First-principles data

Crystal & Symmetry & System & Method & Remark & Atomic volume [Å³/atom] & observed \\
\hline
Y2O3 & No. 167 & (0001) biaxial strain, ε = -1.5% & PET-OMAD-S (machine-learned potential) & - & 14.0 & unstrained Y2O3 (Ia-3): volume = 15.07 Å³/atom (298 K, diffraction) \\
Lu2Se3 & R-3c & - & MACE-MPA-0 (machine-learned potential) & - & 27.3 & - \\
AlBNSb & No. 8 & uniaxial strain ∥ [010]: -2.25% & GGA-PBEsol & - & 15.5 & - \\
ZrCuAl4 & No. 67 & - & EAM (force field) & doubtful: it relaxed to a cell whose proportions differ from the given one's by over 8% & 18.6 & - \\
Pd2CoNi & No. 156 & - & EAM (force field) & - & 13.2 & - \\
alpha-Ga2O3 & No. 167 & uniaxial strain ∥ [1-100]: +0.75% & GGA-PBEsol & - & 9.8 & unstrained Ga2O3 (C2/m): volume = 10.44 Å³/atom (273 K, diffraction) \\
GeSiN2O & No. 8 & - & GGA-PBEsol & - & 12.9 & - \\
Ga8PAs6Sb & No. 25 & (001) biaxial strain, ε = +1% & PET-OMAD-S (machine-learned potential) & - & 23.3 & - \\
TiAl3O6 & No. 146 & - & MACE-MPA-0 (machine-learned potential) & - & 9.2 & - \\
GeZrO4 & No. 11 & uniaxial strain ∥ [010]: +2% & rigid-ion Morse (force field) & doubtful: it relaxed to a cell whose proportions differ from the given one's by over 8% & 11.9 & unstrained GeZrO4 (I41/a): volume = 10.41 Å³/atom (diffraction) \\
Mo4S6SeTe & No. 6 & external pressure of 4 GPa & PBE+D3(BJ) & - & 17.3 & - \\
AlPb2NbO6 & No. 107 & 100% unlike-species pairs, Amm2 ordering & r²SCAN & - & 12.1 & - \\
CdTaVO6 & No. 2 & 33% unlike-species pairs, P-1 ordering & GGA-PBEsol & - & 12.7 & - \\
Cd2SnGeO6 & No. 146 & - & GGA-PBE & - & 12.7 & - \\
Li2TaNbO6 & No. 146 & - & PET-OMat-S (machine-learned potential) & - & 10.9 & - \\
In4GaAlN6 & No. 8 & uniaxial strain ∥ [001]: -1% & GGA-PBEsol & - & 13.8 & - \\